Crystal & Space group & Case & Method & Remark & Result & observed \\
\hline
CuAs$_2$Se & P3m1, trigonal & - & r²SCAN+D3(BJ) & - & density of states within about 0.4 eV of the Fermi level 0.432 states/eV per atom & - \\
SnSb$_2$Te$_4$ & R$\bar{3}$m, rhombohedral & substitutional rhenium on the tin site, 1 out of 4 & r²SCAN+rVV10 & - & net spin moment of the cell 1 μB; largest spin moment on one atom 0.715 μB & - \\
Cs$_2$AgF$_5$ & P4/mmm, tetragonal & neutral fluorine vacancy defect (5-fold site), 32-atom supercell, elemental reference states & r²SCAN+D4 & - & defect formation energy 1.79 eV & - \\
Cs$_2$CuMnCl$_6$ & I4/mmm, tetragonal & neutral cesium vacancy defect, 30-atom supercell, elemental reference states & r2SCAN & doubtful & defect formation energy 4.77 eV & - \\
Sc$_9$Ga$_3$O$_2$ & P$\bar{3}$m1, trigonal & neutral scandium vacancy defect (13-fold site), 28-atom supercell & r2SCAN & - & density of states within about 0.4 eV of the Fermi level 0.780 states/eV per atom & - \\
(10$\bar{1}$0) CoPdSb$_2$ surface & P$\bar{3}$m1, trigonal & 17.1 Å thick film & PBEsol & - & work function 4.66 eV & - \\
TiAl3-type Pd$_3$In & I4/mmm, tetragonal & substitutional vanadium on the indium site, 1 out of 8 & r2SCAN & - & density of states within about 0.4 eV of the Fermi level 0.562 states/eV per atom; spin polarisation near the Fermi level 11.51 %; largest spin moment on one atom 1.937 μB & - \\
(11$\bar{2}$0) scandium antimonide surface & P6$_3$/mmc, hexagonal & 8.2 Å thick film & r2SCAN & - & electron affinity 4.36 eV & - \\
NbTeSeI$_2$ & C2/m, monoclinic & 2D sheet, 2 ML & LDA & - & electron affinity 4.03 eV & - \\
Pt$_3$TeSe$_5$ & R3, rhombohedral & - & rVV10 & - & energy of formation -0.35 eV per atom & - \\
monoclinic gallium(II) telluride & - & 2D sheet, 2 ML & PBEsol+D3 & - & computed band gap 1.33 eV & GaTe (C2/m): band gap = 1.67 eV (nanostructure, 4 layers, room-temperature photoluminescence peak) \\
macedonite (lead titanium oxide) & - & substitutional copper on the titanium site, 1 out of 8 & r²SCAN+rVV10 & doubtful: the moment doesn't fit the electron count, so bands are partly filled on this k-mesh & net spin moment of the cell 2.852 μB; largest spin moment on one atom 1.013 μB & - \\
CdGe2O5 & P-1 & (100) surface, 9.7 Å film & r2SCAN & - & computed band gap 2.16 eV & - \\
MgAu3Zn4 & C2/m & - & PBEsol & - & computed band gap 0.00 eV & - \\
ThSi2-type yttrium disilicide & - & substitutional aluminum on the silicon site, 1 out of 20 & HISS & - & density of states within about 0.4 eV of the Fermi level 0.346 states/eV per atom & - \\
In$_3$Al$_3$GaP$_2$As$_5$ & Cm, monoclinic & - & r2SCAN & - & energy of formation -0.50 eV per atom & - \\